VHf6Sb2 in #189 by DFT-r2SCAN => volume per atom 21 Å3/atom
CuPt-ordered In0.5Ga0.5P by DFT-r2SCAN => volume per atom 23 Å3/atom
SnSrO3 in #148 by DFT-r2SCAN => volume per atom 15 Å3/atom [observed: SnSrO3 (Pnma): volume = 13.13 Å³/atom (diffraction)]
TeO3 in Pnna by DFT-r2SCAN => volume per atom 13 Å3/atom [observed: TeO3 (R-3c): volume = 11.27 Å³/atom (diffraction)]
Zr2HfN4 in #63 by DFT-r2SCAN => volume per atom 12 Å3/atom
MgCa2O3 in #164 by DFT-r2SCAN => volume per atom 12 Å3/atom
N in #136 by r2SCAN+rVV10 => volume per atom 20 Å3/atom
MnGeF4 in #31 by r2SCAN+U => volume per atom 15 Å3/atom
pyrochlore Ir2Gd2O7 by DFT-r2SCAN => volume per atom 12 Å3/atom